Computed values

AgIn2 [No. 160], under uniaxial strain of +0.75% in the [11-20] direction by PET-MAD-S 1.6 (machine-learned potential) (remark: doubtful: the cells may differ in a second way, such as a distortion that only some of them made, so their differences needn't come from the stated change) → mean atomic volume 23.0 A^3/atom; vs experimental value: unstrained AgIn2 (I4/mcm): volume = 22.17 Å³/atom (diffraction)
Ni2PCl [No. 115], +0.8% biaxial strain parallel to (110) by PET-OMat-S (machine-learned potential) → mean atomic volume 15.7 A^3/atom
ordered GeS0.5Se1.5 [No. 5], +1% biaxial strain parallel to (100) by GGA-PBE → mean atomic volume 28.9 A^3/atom
Si4GeCSn2 [Cm], -0.75% biaxial strain in the (001) plane by LDA → mean atomic volume 19.8 A^3/atom
SrSbP [No. 129], +1.6% biaxial strain parallel to (001) by GGA-PBEsol → mean atomic volume 28.9 A^3/atom
GaBPSb [P3m1] by PET-MAD-S 1.6 (machine-learned potential) → mean atomic volume 19.2 A^3/atom
rock-salt lanthanum monotelluride by rVV10 → mean atomic volume 35.0 A^3/atom; vs experimental value: volume = 33.11 Å³/atom (diffraction)
ordered In0.5Ga0.5P0.75Sb0.25 [No. 38], +1% biaxial strain parallel to (010) by GGA-PBEsol → mean atomic volume 25.1 A^3/atom
nickel by r²SCAN → mean atomic volume 10.5 A^3/atom; vs experimental value: volume = 10.94 Å³/atom (diffraction)
half-Heusler yttrium palladium bismuthide [No. 216] by CHGNet 0.3.0+D3(BJ) (machine-learned potential) → mean atomic volume 24.4 A^3/atom
ZrHf2TaSi8 [C222] by GGA-PBE → mean atomic volume 15.9 A^3/atom
dichromium pentafluoride [No. 15] by GGA-PBE → mean atomic volume 13.3 A^3/atom; vs experimental value: volume = 12.87 Å³/atom (diffraction)
Co3Ag [No. 47] by EAM (force field) → mean atomic volume 12.9 A^3/atom
ordered Ta0.25Nb0.75S2 [No. 160] by GFN1-xTB (tight binding) → mean atomic volume 16.0 A^3/atom
Mn2IrCu [No. 12] by GGA-PBEsol → mean atomic volume 12.4 A^3/atom
Au2AgSn [P-6m2] by GGA-PBEsol → mean atomic volume 21.1 A^3/atom